Formula & Symmetry & System & Theory & Remark & Result & experiment \\
\hline
HgCuSTe & P3m1 & - & GGA-PBEsol & - & formation energy -0.1 eV/atom & - \\
antifluorite PbMg2 & - & +1.5% biaxial strain in the (001) plane, other dimensions held & EAM (force field) & - & lowest optical phonon at the zone centre (negative if imaginary) 144.4 cm⁻¹ & - \\
Al2GaAsSb2 & Imm2 & - & r²SCAN & without LO-TO splitting & highest zone-center phonon 351 cm-1 & - \\
α-AgF2 & - & -1% uniaxial strain along [100] & rev-vdW-DF2 & - & volume 14 Å³/atom & unstrained AgF2 (Pbca): volume 13.80 Å³/atom (diffraction) \\
B2 NiAl & Pm-3m & - & revPBE & - & density of states within about 0.2 eV of the Fermi level 0.435 states/eV per atom; mean Fermi velocity 7.125 10⁵ m/s & - \\
HfVCN & R3m & +2% uniaxial strain along [1-100] & GGA-PBEsol & - & volume 10 Å³/atom & - \\
PtSnZrSe6 & R3 & - & HSE06@PBE & - & calculated band gap 1.1 eV & - \\
Mg2NiGaO5 & Ima2 & - & PBE+U & - & magnetic moment 0.1 μB/atom & - \\